DFT results

| Compound | Symmetry | Case | Method | Remark | Average volume per atom [Å³ per atom] | observed |
|---|---|---|---|---|---|---|
| VTaN2 | No. 187 | +2% biaxial strain in the (0001) plane | PET-OMAD-S (machine-learned potential) | - | 10 | - |
| 4H-CdI2 | - | - | PBE+D3 | - | 36 | CdI2 (P3m1): volume = 35.47 Å³/atom (diffraction) |
| Li4WO4 | I4/m | - | PET-OMAD-S (machine-learned potential) | - | 10 | - |
| BiAs | R3m | - | vdW-DF-C09 | - | 28 | - |
| TaTiSi2 | Pmmm | - | r²SCAN | - | 15 | - |
| Nb3VO8 | Cmmm | -3% uniaxial strain along [010] | PBEsol | not the ground state | 11 | - |
| Sn3N4 | No. 159 | - | PBE | - | 17 | - |
| NiNd2O4 | No. 139 | - | rigid-ion Morse (force field) | not the ground state | 14 | volume = 12.96 Å³/atom (diffraction) |
| TiWO4 | No. 65 | +3% biaxial strain in the (010) plane | PBEsol | - | 11 | - |
| CdLa2SiO6 | No. 123 | - | PBEsol | - | 13 | - |
| AuTi3La2Si4 | No. 115 | - | r²SCAN | - | 20 | - |
| ZnSnO2 | Imma | - | PBE+D3(BJ) | - | 17 | - |